At the r²SCAN+U level, V$_7$Mg$_3$Si$_5$O$_{20}$ in C2/m shows a formation energy of -2.75 eV atom⁻¹.

At the r²SCAN+U level, ErNi2ScO5 in P21/c shows a volume per atom of 10.7 Å3/atom.

According to DFT-r2SCAN, Cu$_2$Ni$_2$Mn$_4$N in I4/mmm has a formation energy of -0.20 eV atom⁻¹.

At the DFT-r2SCAN level, TbFeC in P42/mmc (remark: 4f moments left out) shows a largest atom-resolved magnetic moment of 2.09 μ_B, a spontaneous magnetization of 0.00 T, an absolute spin polarisation at the Fermi level of 0.00 % and a min(E$_{non}$-FM) − E$_{FM}$ of -201 meV per magnetic atom.

According to r²SCAN+U, CoAgCaF$_6$ in P2$_1$/c has a formation energy of -2.64 eV atom⁻¹.

According to DFT-r2SCAN, LiV2O4 in Fd-3m has a volume per atom of 9.9 Å3/atom. When it is measured, the volume is 10.00 Å³/atom (295 K, diffraction).

At the DFT-r2SCAN level, Mn$_2$W$_3$C in P4$_1$32 shows a magnetic moment of 0.00 Bohr magnetons per atom.

At the DFT-r2SCAN level, the (110) AlIr$_4$Fe$_2$Mg surface in P4mm shows a workfunction of 4.83 eV.